PET-OMat-S (machine-learned potential) run on magnesium iridium silicide MgIr2Si [No. 225] (remark: without LO-TO splitting) finished: highest Γ-point phonon frequency = 367 cm⁻¹
PET-OMat-S (machine-learned potential) run on KTaO2S [No. 99] (remark: without LO-TO splitting) finished: highest Γ-point phonon frequency = 530 cm⁻¹
DFT-PBEsol run on InPS4 [No. 82], +1.5% biaxial strain in the (100) plane (remark: without LO-TO splitting) finished: highest Γ-point phonon frequency = 541 cm⁻¹
DFT-PBEsol run on tungsten molybdenum sulfide WMoS4, sheet, +2% biaxial strain in its plane (remark: without LO-TO splitting) finished: highest Γ-point phonon frequency = 450 cm⁻¹
DFT-r2SCAN run on tin carbide SnC7 [No. 215] (remark: without LO-TO splitting) finished: highest Γ-point phonon frequency = 1197 cm⁻¹
MACE-MPA-0 (machine-learned potential) run on Mg2CdZnO4 [P4/mmm], +1% biaxial strain in the (110) plane (remark: without LO-TO splitting) finished: highest Γ-point phonon frequency = 522 cm⁻¹
DFT-PBEsol run on rutile TiO2, +1% biaxial strain in the (001) plane (remark: without LO-TO splitting) finished: highest Γ-point phonon frequency = 778 cm⁻¹ [lab value: unstrained TiO2 (rutile, P42/mnm): highest zone-centre phonon = 826 cm⁻¹ (Raman-active B2g mode)]
SevenNet-l3i5 (machine-learned potential) run on strontium hafnium titanium oxide Sr2HfTiO6 [No. 87] (remark: without LO-TO splitting) finished: highest Γ-point phonon frequency = 797 cm⁻¹
MACE-MPA-0 (machine-learned potential) run on scandium bismuth titanium oxide ScBiTi2O6 [No. 146] (remark: without LO-TO splitting) finished: highest Γ-point phonon frequency = 484 cm⁻¹
MACE-MPA-0 (machine-learned potential) run on C3Si2 [No. 160] (remark: without LO-TO splitting) finished: highest Γ-point phonon frequency = 947 cm⁻¹
DFT-PBEsol run on SbGaS2Te [No. 44] (remark: without LO-TO splitting) finished: highest Γ-point phonon frequency = 330 cm⁻¹
DFT-PBEsol run on Ga2PAs [No. 156], +1.5% biaxial strain in the (0001) plane (remark: without LO-TO splitting) finished: highest Γ-point phonon frequency = 345 cm⁻¹
PBE+D3(BJ) run on 2H-WSe2, -4.5% uniaxial strain along [0001], other dimensions held (remark: without LO-TO splitting) finished: highest Γ-point phonon frequency = 311 cm⁻¹ [lab value: unstrained WSe2 (P63/mmc): highest zone-centre phonon = 310 cm⁻¹ (resonant Raman scattering)]
DFT-PBEsol run on magnesium zirconium tin oxide Mg2ZrSnO6 [No. 225] (remark: without LO-TO splitting) finished: highest Γ-point phonon frequency = 902 cm⁻¹
PBEsol+D3 run on CuPt-ordered GaAlAs2 [No. 160] (remark: without LO-TO splitting) finished: highest Γ-point phonon frequency = 367 cm⁻¹
MACE-MPA-0+D3(BJ) (machine-learned potential) run on barium lead zirconium oxide BaPbZr2O6 [No. 225] (remark: without LO-TO splitting) finished: highest Γ-point phonon frequency = 796 cm⁻¹
SevenNet-l3i5 (machine-learned potential) run on Hf2ZrNbO8 [Amm2] (remark: without LO-TO splitting) finished: highest Γ-point phonon frequency = 661 cm⁻¹
PET-OMat-S (machine-learned potential) run on Cs2AuTlI6 [P4/mmm] (remark: without LO-TO splitting) finished: highest Γ-point phonon frequency = 157 cm⁻¹
SevenNet-l3i5 (machine-learned potential) run on gallium aluminum antimonide Ga6AlSb7 [No. 146] (remark: without LO-TO splitting) finished: highest Γ-point phonon frequency = 261 cm⁻¹
DFT-PBE run on Sc-La compound Sc3La [No. 225] (remark: without LO-TO splitting) finished: highest Γ-point phonon frequency = 180 cm⁻¹
PET-OMAD-S (machine-learned potential) run on Cd2SSe [No. 156], -1.5% uniaxial strain along [0001] (remark: without LO-TO splitting) finished: highest Γ-point phonon frequency = 264 cm⁻¹
PET-OMat-S (machine-learned potential) run on RbLuSeTe [Pmm2] (remark: without LO-TO splitting) finished: highest Γ-point phonon frequency = 173 cm⁻¹
DFT (LDA) run on indium gallium sulfide InGa3S4 [No. 156] (remark: without LO-TO splitting) finished: highest Γ-point phonon frequency = 356 cm⁻¹
RPBE+D3 run on barium boride BaB6 [No. 221] (remark: without LO-TO splitting) finished: highest Γ-point phonon frequency = 1111 cm⁻¹
DFT-PBE run on tantalum telluride TaTe2, sheet (remark: without LO-TO splitting) finished: highest Γ-point phonon frequency = 215 cm⁻¹
GFN1-xTB (tight binding) run on Al4PAs3 [No. 38], +1.8% shear strain between [001] and [010] (remark: without LO-TO splitting) finished: highest Γ-point phonon frequency = 395 cm⁻¹
DFT-PBE run on Li-Mg-Hg compound Li2MgHg [No. 225] (remark: without LO-TO splitting) finished: highest Γ-point phonon frequency = 326 cm⁻¹
DFT-r2SCAN run on fluorite CdF2, on the lattice of CaF2 (remark: without LO-TO splitting) finished: highest Γ-point phonon frequency = 298 cm⁻¹ [lab value: unstrained CdF2 (Fm-3m): highest zone-centre phonon = 315 cm⁻¹ (300 K, Raman scattering)]
PBE+D3(BJ) run on W2S3Se [P3m1] (remark: without LO-TO splitting) finished: highest Γ-point phonon frequency = 430 cm⁻¹
SevenNet-0 (machine-learned potential) run on In3As2Sb [No. 8] (remark: without LO-TO splitting) finished: highest Γ-point phonon frequency = 196 cm⁻¹
PET-MAD-S 1.6+D3(BJ) (machine-learned potential) run on NbP [I41md], -3% biaxial strain in the (100) plane (remark: without LO-TO splitting) finished: highest Γ-point phonon frequency = 398 cm⁻¹ [lab value: unstrained NbP (I41md): highest zone-centre phonon = 391 cm⁻¹ (single crystal, Raman at room temperature)]
SevenNet-l3i5 (machine-learned potential) run on barium strontium ruthenium oxide BaSr2Ru3O9 [No. 65] (remark: without LO-TO splitting) finished: highest Γ-point phonon frequency = 564 cm⁻¹